In the lab, unstrained Sr2ZnWO6 (P21/c) shows a volume of 12.52 Å³/atom (diffraction). With PET-OMat-S (machine-learned potential), we obtain for monoclinic strontium zinc tungstate (biaxially strained by -0.75% in the (001) plane) a V/N of 13.0 Å3/atom. Calculations on ordered In0.6Ga0.4Sb in R3m (biaxially strained by -0.75% in the (0001) plane) with DFT-LDA yield a V/N of 31.2 Å3/atom. Calculations on Fe1 S1 Te1 in P21/c with DFT (PBEsol) (remark: doubtful) yield a DOS near EF (about ±0.4 eV) of 0.531 states/eV per atom. Calculations on α-lithium aluminium oxide (pressure: 3 GPa) with r2SCAN+D3(BJ) yield an effective mass of electrons of 0.54 m₀. Experimentally, GeSb2Te4 (layered tetradymite-like, R-3m) has a formation enthalpy of -79.14 kJ/mol (298 K, silver-saturated, extrapolated from 455-505 K, EMF of galvanic cells). Calculations on GST-124 in I-4m2 with DFT (PBE) (remark: doubtful: it includes the strain energy of another functional's geometry) yield an E_form of 0.00 eV/atom. In the lab, SnSe (Pnma) shows a hole mass of 0.2 m_e (orthorhombic Pnma (layered, black-phosphorus-like), Shubnikov-de Haas oscillations). With GLLB-SC, we obtain for alpha-SnSe in Pnma a directionally averaged hole effective mass (harmonic mean) of 0.269 m₀. Calculations on a sheet of MoReSe4 (molybdenum rhenium selenide) (uniaxial strain of +1.6% in the sheet plane, transverse to the shortest primitive vector, no Poisson relaxation) with SevenNet-0 (machine-learned potential) yield a total energy per atom referenced to zero strain of 1.660 meV per atom and a σ2D (uniaxial, tensile positive) of 1.022 N/m. Calculations on Mo1 S3 Se1 W1 in P3m1 with PBE+D3(BJ) yield an a-axis lattice constant of 3.182 Å, a lattice parameter c of 24.53 Å, a crystallographic density Dx of 7.026 g/cc, a mean nearest-neighbour (NN) spacing of 2.426 Å, a d_min(W–first shell) of 2.406 Å and a maximum first-shell W–neighbour separation r_max of 2.526 Å. Calculations on C5 Ge1 Si4 Sn2 in Pm with DFT (PBEsol) yield a V/N of 13.2 Å3/atom. When unstrained NaNbO3 (perovskite, Pbcm) is measured, the band gap is 3.3 eV. Calculations on ilmenite sodium metaniobate (+2% uniaxial strain parallel to [11-20]) with DFT (PBE) yield a computed VBM–CBM gap of 3.96 eV. With HSE06@PBE, we obtain for PtHgO2 (platinum mercury oxide) in P21/c a computed lowest direct bandgap of 1.840 eV. Calculations on a sheet of WSSe with LAK yield a computed VBM–CBM gap of 1.75 eV.